According to r2SCAN, SrCaTi2O6 [I-42m] has a theoretical Eg of 2.59 eV.
According to HSE06@PBE, the (100) surface of orthorhombic tantala [Pmmn, orthorhombic] (5.8 Å slab) has a theoretical Eg of 4.24 eV. In experiments on bulk Ta2O5 (phase not stated), the band gap is 4.2 eV (300 K).
According to r2SCAN, CuAu-ordered Al0.5Ga0.5N has an average high-frequency dielectric constant of 4.806. Experimentally, Al0.5Ga0.5N (alloy, P63mc) has an electronic permittivity of 4.4 (film, in the basal plane, infrared ellipsometry).
At the PBE level, hexagonal BTO [P63/mmc, hexagonal] shows a length of lattice vector a of 5.784 Å and a lattice parameter c of 14.09 Å. Experiment gives it a = 5.724, c = 13.965 Å (6-layer polytype).
At the MACE-MPA-0 (machine-learned potential) level, HfMoSi [Pnma] shows an average volume per atom of 16.5 Å3/atom.
At the LAK level, neutral antisite silicon on the germanium sublattice (site 5 of 5) in trigonal ordered Sn0.125Ge0.625Si0.25 [P3m1, trigonal] (32-site supercell) shows a density of states within about 0.4 eV of the Fermi energy of 0.043 states/eV per atom.
At the PET-OMat-S+D3(BJ) (machine-learned potential) level, a nanosheet of δ-gallium(II) selenide [P63mc, hexagonal] (3 layers thick) shows a cleavage energy of 0.30 J/m².
According to TPSS, a neutral selenium self-interstitial in orthorhombic ordered MoS1.5Se0.5 [Pmm2, orthorhombic] (24-atom host supercell, chemical potentials taken from the elemental phases) (remark: doubtful: it includes the strain energy of another functional's geometry) has an E_form of 3.02 eV.
At the PBEsol level, the (001) surface of MoPt2-type VNi2 (3.8 Å slab) shows a surface formation energy of 3.10 J/m².
At the PBEsol level, a neutral iridium monovacancy in orthorhombic IrAgSi2 [Pmn21, orthorhombic] (32-site supercell) shows a mean outward relaxation of the nearest neighbours around the defect of -0.046 Å and a largest host-atom relaxation distance of 0.320 Å.
At the PBE level, orthorhombic ordered In0.25Ga0.75As0.5Sb0.5 [Fmm2, orthorhombic] shows a theoretical density of 5.270 g/cm^3, an average nearest-neighbour interatomic distance of 2.586 Å, a length of lattice vector a of 8.598 Å, a cell parameter along the b axis of 8.631 Å, a lattice parameter c of 12.18 Å and an avg. distance from In to its 4 NNs of 2.752 Å.
At the r2SCAN+rVV10 level, the (110) surface of cubic Cu4OSe [P-43m, cubic] (6.6 Å slab) shows an ionization energy of 5.29 eV.